DFT results

* Mg2OS [Pmmn], neutral Mg interstitial, 32-atom cell: DD-r2SCANH (remark: doubtful: the moment doesn't fit the electron count, so bands are partly filled on this k-mesh) calculated maximum bandgap in the neighbourhood of the Fermi energy 3.161 eV, calculated energy gap between occupied and unoccupied states 0.000 eV, net spin magnetic moment per cell 0.750 μB, maximum local spin moment 0.143 μB
* RbAuCl₄ [C2/c, no. 15], Se_Cl center (4-fold site), site fraction 1/24: HSE06 calculated maximum bandgap in the neighbourhood of the Fermi energy 1.904 eV, calculated energy gap between occupied and unoccupied states 1.904 eV, net spin magnetic moment per cell 1 μB, maximum local spin moment 0.575 μB [observed: undoped RbAuCl4 (layered ABX4 type, monoclinic, C2/c): optical gap = 2.37 eV (powder absorption spectroscopy)]
* Cd₂SnSe₄ [I-4, no. 82]: TM calculated maximum bandgap in the neighbourhood of the Fermi energy 0.994 eV, calculated energy gap between occupied and unoccupied states 0.994 eV
* hexagonal ZnTe [P6₃mc, no. 186], Pt_Zn center, site fraction 1/18: PBEsol (remark: doubtful: a missing or small moment may come from starting with too little spin, or none) calculated maximum bandgap in the neighbourhood of the Fermi energy 0.789 eV, calculated energy gap between occupied and unoccupied states 0.000 eV [observed: ZnTe (P63mc): band gap = 2.3 eV (nanostructure, micro-photoluminescence of single nanowires at room temperature)]